1. PtTiSi (space group No. 216), (001) biaxial strain, ε∥ = -2.4%, ε⊥ = 0: revPBE E_strain 23.35 meV/atom, half-trace of the in-plane stress tensor (compression negative) -9.522 GPa
2. PbFCl-type SrFBr: r2SCAN (remark: doubtful) hole effective mass (harmonic mean over directions) 1.286 m0
3. W2MoSe9 (space group No. 65): PBEsol formation energy per atom 0.2 eV per atom
4. cubic Ir2CuS4: r2SCAN (remark: doubtful) N(E) within ~0.4 eV of EF 0.487 states/eV per atom
5. ZnS (space group No. 180): PBEsol static k value 15 [expt.: ZnS (phase not stated): static permittivity 8.32 (298 K, component 11, clamped, at 10 kHz)]
6. NaSbTe2 (space group No. 166): PBEsol formation energy per atom -0.4 eV per atom
7. Cs4Rb2Fe2O5 (space group C2/m): r2SCAN largest single-site spin moment (m_max) 3.480 μB
8. NiB (space group Cmcm): r²SCAN+rVV10 (remark: without LO-TO splitting) ω_max(Γ) 798 cm⁻¹
9. Ga2TeS (space group No. 69), external pressure of 1.5 GPa: r2SCAN longest S bond length in the first coordination shell 2.295 angstrom, volume strain εV -4.755 %
10. SnZnCu2SSe3 (space group No. 8), +2% biaxial strain parallel to (001): PBEsol unit-cell parameter a 8.036 angstrom, lattice parameter b 8.090 angstrom, cell length c 6.766 angstrom, ρ 5.435 g/cm³, mean NN distance 2.357 angstrom, shortest Sn nearest-neighbour distance 2.489 angstrom
11. L11 CoPt (space group R-3m), no spin: PBE (remark: doubtful: it includes the strain energy of another functional's geometry) E − E(FM start) 382.1 meV per Co atom
12. YAgGe (space group P-62m): PBEsol (remark: doubtful: the k-mesh, or the interpolation on it, may be too coarse) N(E) within ~0.2 eV of EF 0.144 states/eV per atom
13. InSb (space group No. 123): MACE-MPA-0 (machine-learned potential) lowest zone-centre optic mode frequency (negative when imaginary) -38.01 cm⁻¹
14. layered LiNiO2 (space group R-3m): PBE unit-cell parameter a 2.895 angstrom, cell length c 14.19 angstrom, ρ 4.721 g/cm³, mean NN distance 2.012 angstrom [expt.: a = 2.88, c = 14.2 Å (rhombohedral, hexagonal axes), density 4.8 g/cm³ (layered, theoretical (crystallographic) density)]
15. AlTlF4 (space group No. 123), -1.5% [001] uniaxial strain: LDA volume 13 Å^3/atom [expt.: unstrained AlTlF4 (P4/mmm): volume 14.36 Å³/atom (diffraction)]
16. Al2Zn3Pt3 (space group No. 160): PET-OMAD-S (machine-learned potential) C44 16.15 GPa